According to HSE06@PBE, HfS2Se2Zr in C2 (C2 chemical order, 50% hetero-pairs) has a calculated electronic band gap of 2.80 eV.
According to DFT-PBEsol, Cd2PtZn in P4/mmm (biaxial ε∥ = -3.6%, (001) plane) has a density of states within about 0.2 eV of the Fermi energy of 0.353 states/eV per atom and an average of the two in-plane principal stresses (tension taken as positive) of -3.894 GPa.
According to PET-OMat-S (machine-learned potential), CoPdSi4 in P4/mmm has an E_form of -0.35 eV per atom.
According to WC, Co3GeMo3Si2Sn in Pm (remark: doubtful: it includes the strain energy of another functional's geometry) has an E_form of -0.14 eV per atom.
According to DFT-PBE, C5Ge2Si5 in P3m1 has a calculated electronic band gap of 0.00 eV.
According to TPSS, KNiPS4 in P42/mnm (biaxial ε∥ = +2%, (001) plane) has a calculated electronic band gap of 0.99 eV.
According to DFT-PBEsol, AlIn2N4Y in P1 (remark: doubtful: it relaxed to a cell whose proportions differ from the given one's by over 8%) has a hole effective mass (harmonic mean over directions) of 1.631 m₀ and a relative energy vs. I-4 ordering of -4.298 meV atom⁻¹.
At the DFT-PBEsol level, HgSe2Zn in R3m (biaxial ε∥ = +1%, (0001) plane) shows a unit-cell parameter a of 4.191 Å, a c lattice constant of 20.38 Å, a theoretical density of 6.815 g/cm^3, an average distance from each atom to its closest neighbor of 2.503 Å, a minimum distance from Zn to its nearest neighbors of 2.432 Å and a distance from zinc to the furthest atom in its first coordination sphere of 2.515 Å.
According to PBE0@PBE, Al2Ga3P2Sb3 in Cm has a calculated electronic band gap of 1.65 eV.
According to GFN1-xTB (tight binding), SiSn in P-3m1 has a Voigt–Reuss–Hill shear modulus of 16.50 GPa, an aggregate Young's modulus Y (VRH) of 45.06 GPa, an elastic modulus C11 of 74.69 GPa, an elastic modulus C12 of 39.36 GPa, an elastic modulus C13 of 41.25 GPa and an elastic modulus C33 of 120.0 GPa.
At the DFT-PBE level, Al3Ga3Ni2Pt2 in Pm shows a unit-cell parameter a of 5.100 Å, a length of lattice vector b of 4.165 Å, a c lattice constant of 7.223 Å, a theoretical density of 8.632 g/cm^3, an average distance from each atom to its closest neighbor of 2.489 Å and an angle β between the conventional lattice vectors a and c of 90.05 degrees.
According to DFT-PBEsol, Ag3P7Sn in P21/m (biaxial ε∥ = +1%, (001) plane) has a hole effective mass (harmonic mean over directions) of 0.554 m₀, a strain energy per atom of 1.910 meV atom⁻¹ and an average of the two in-plane principal stresses (tension taken as positive) of 1.586 GPa.
According to PBE+D3(BJ), BiSb5Te9 in Cm (biaxial ε∥ = -2.4%, (001) plane) has a volume of 31.1 Å3/atom.
According to HSEsol, an atomically thin sheet of CrMoO6 (remark: doubtful: the run may have ended in a false, metastable or unconverged electronic or spin state) has an ionization potential (IP) of 9.84 eV.
At the DFT-r2SCAN level, AgIn in C2/m (biaxial ε∥ = -1.2%, (001) plane) shows a lowest q = 0 optical phonon frequency ν_opt (minus sign if imaginary) of 57.67 cm-1.
At the PBE+D3(BJ) level, S4TaTi in P-6m2 shows an E_form of -1.23 eV per atom.
According to rev-vdW-DF2, PbGeO2 in P4/nmm has a volume of 17.6 Å3/atom.
According to HSE06@PBE, AgGeLiS3 in P21 has a calculated direct gap Eg,dir of 2.892 eV.
At the DFT-PBEsol level, Pb3SeTe2 in P-3m1 shows a lowest q = 0 optical phonon frequency ν_opt (minus sign if imaginary) of 45.63 cm-1.
According to DFT-PBEsol, C3Hf8N3 in C2/m (C2/m chemical order, 33% hetero-pairs) has an E_form of -1.29 eV per atom.
At the DFT-PBEsol level, an atomically thin sheet of Br2LaZr shows a density of states within about 0.2 eV of the Fermi energy of 1.169 states/eV per atom.
Experimentally, unstrained MnFe2Si (Fm-3m) has a volume of 10.92 Å³/atom (diffraction). According to DFT-PBEsol, MnFe2Si in Fm-3m (+2.4% uniaxial strain along [111]) has a volume of 10.7 Å3/atom.
At the DFT-PBEsol level, GeO8Si3 in C2 (uniaxial ε_[010] = -1.5%, ε⊥ = 0) shows an effective mass of electrons of 0.59 m₀.
At the DFT-PBE level, O2SZn3 in Imm2 (at 3 GPa) shows a volume of 14.1 Å3/atom.